PBEsol predicts that ScInAlN3 [Imm2, No. 44] (-1.5% uniaxial strain along [001], other dimensions held) has a strain energy per atom of 3.617 meV atom⁻¹ and a uniaxial stress (tension positive) of -6.663 GPa.
LDA predicts that Co2B [I4/mcm] (+2% biaxial strain in the (001) plane) has a unit cell dimension a of 4.967 angstrom, a lattice parameter c of 4.027 angstrom, a density of 8.602 g/cm3, an average nearest-neighbor distance of 2.080 angstrom, a min. Co–1NN distance of 2.114 angstrom and a longest Co–neighbour distance in the first coordination sphere of 2.629 angstrom. Experiment gives unstrained Co2B (I4/mcm) a = 5.014, c = 4.215 Å. Experiment gives unstrained Co2B (tetragonal, I4/mcm) a density of 8.05 g/cm³.
revPBE gives Ge2SbGaTe5 [P3m1, No. 156] (-0.75% biaxial strain in the (0001) plane) a DOS within ~0.2 eV of E_F of 0.299 states/eV per atom.
r²SCAN predicts that a sheet of CdSnCl4 has an ionisation energy of 7.05 eV.
PBEsol predicts that NiAs-type NbS [P63/mmc] (+3% biaxial strain in the (0001) plane) has a DOS within ~0.2 eV of E_F of 0.667 states/eV per atom, an avg. Fermi velocity v_F of 5.128 10⁵ m/s, a strain energy per atom of 23.35 meV atom⁻¹ and an average in-plane stress (tensile positive) of 8.243 GPa.
PBE+D3(BJ) predicts that ScTaSb2Cl2 [P2/m, No. 10] has a mean atomic volume of 23.0 Å3/atom.
LDA gives corundum V2O3 a highest spin magnetic moment among all atomic sites of 0.863 Bohr magnetons. In the lab, it shows an ordered moment of 1.2 μB (for V).
PBEsol predicts that NaCuS [P4/nmm, No. 129] has a theoretical bandgap energy of 0.35 eV.
LDA gives a sheet of Sb2STe2 (+1.5% biaxial strain in its plane) a theoretical direct band gap of 0.786 eV.
PBE gives CSi7 [Cm] (+1.5% biaxial strain in the (001) plane, other dimensions held) a DOS within ~0.2 eV of E_F of 0.043 states/eV per atom.
r²SCAN predicts that Ta6ZrC7 [Immm, No. 71] has a heat of formation of -0.79 eV per atom.
PET-OMAD-S (machine-learned potential) predicts that In4AsPN2 [P-42m, No. 111] has a mean atomic volume of 20.6 Å3/atom.
WC predicts that Cd3BN3 [P4/mmm, No. 123] (+1% uniaxial strain along [100]) has a mean atomic volume of 13.4 Å3/atom.
PBE gives WMoN2 [Pmma, No. 51] (-1.2% biaxial strain in the (010) plane) a mean atomic volume of 10.0 Å3/atom.
PBEsol gives VCo3N [Pm-3m, No. 221] (+1.5% biaxial strain in the (001) plane) a DOS within ~0.2 eV of E_F of 1.152 states/eV per atom, a degree of spin polarisation around E_F of 35.97 % and a highest spin magnetic moment among all atomic sites of 1.295 Bohr magnetons.
MACE-MPA-0 (machine-learned potential) predicts that Cr2VAs2I2 [C2/m, No. 12] has a bulk modulus K of 27 GPa.
PET-OMAD-S (machine-learned potential) gives Ta4Ru2C3N3 [P-62m, No. 189] (-3% biaxial strain in the (10-10) plane) a mean atomic volume of 10.1 Å3/atom.
HSE06 predicts that CuBO2 [P2_1/c, No. 14] has a theoretical direct band gap of 3.156 eV.
LDA gives Ga2AlN3 [P3m1, No. 156] (+3% uniaxial strain along [11-20]) an average transverse strain of -0.787 %.
MACE-MPA-0 (machine-learned potential) gives FeNiB [Fmmm, No. 69] (-1% biaxial strain in the (010) plane) a strain energy per atom of 2.476 meV atom⁻¹ and an average in-plane stress (tensile positive) of -4.493 GPa.
GW (G₀W₀@PBEsol) predicts that anatase HfO2 [I41/amd] has a theoretical bandgap energy of 6.39 eV. As measured, HfO2 (phase not stated) has a band gap of 5.65 eV (300 K).
r²SCAN gives HgSnSTe [P4/mmm] (at 1.5 GPa) a DOS within ~0.2 eV of E_F of 0.364 states/eV per atom.
SevenNet-l3i5 (machine-learned potential) gives Fe [Fm-3m] a mean atomic volume of 10.7 Å3/atom. When Fe (Im-3m) is measured, the volume is 11.70 Å³/atom (8 K, diffraction).
r²SCAN gives a sheet of Al3Se2S (remark: doubtful) an effective mass of electrons of 0.52 m₀.
PBE predicts that W7Mo [C2/m, No. 12] (-0.8% uniaxial strain along [010]) has a longest W–neighbour distance in the first coordination sphere of 2.763 angstrom and an average transverse strain of 0.241 %.
PBEsol predicts that Al3P2As [P3m1, No. 156] (-2.4% biaxial strain in the (0001) plane) has a minimum optical phonon frequency ω_min at the Γ point (imaginary modes negative) of 71.42 cm^-1 and a mean electronic dielectric constant ε_∞ of 8.679.
PET-MAD-S 1.6 (machine-learned potential) predicts that Rb2Cs2PI [R-3m, No. 166] (remark: without LO-TO splitting) has a top zone-centre optical mode of 170 cm^-1.
PBE predicts that 2H-WSe2 (at 1.5 GPa) has a theoretical bandgap energy of 0.78 eV. As measured, WSe2 (P63/mmc) at ambient pressure has a band gap of 1.2 eV (indirect).
PBEsol predicts that spinel Hf3N4 has a unit cell dimension a of 8.990 angstrom, a density of 10.82 g/cm3 and an average nearest-neighbor distance of 2.099 angstrom. Experiment gives Hf3N4 (cubic (c-Hf3N4), I-43d) a density of 13.06 g/cm³.
PBEsol gives MnFeCo2 [P4mm, No. 99] (-0.5% uniaxial strain along [100]) (remark: doubtful) a DOS within ~0.2 eV of E_F of 1.502 states/eV per atom, an avg. Fermi velocity v_F of 2.611 10⁵ m/s, a degree of spin polarisation around E_F of -16.57 %, a highest spin magnetic moment among all atomic sites of 1.483 Bohr magnetons, a strain energy per atom of 0.122 meV atom⁻¹ and a uniaxial stress (tension positive) of -1.683 GPa.
PBE predicts that Li2Fe3TeO8 [P6_3mc, No. 186] (+3% biaxial strain in the (0001) plane) has a mean atomic volume of 11.3 Å3/atom.
PBE predicts that Ba2In2O5 [I4/mmm, No. 139] has a mean atomic volume of 17.9 Å3/atom. When Ba2In2O5 (Ima2) is measured, the volume is 16.97 Å³/atom (diffraction).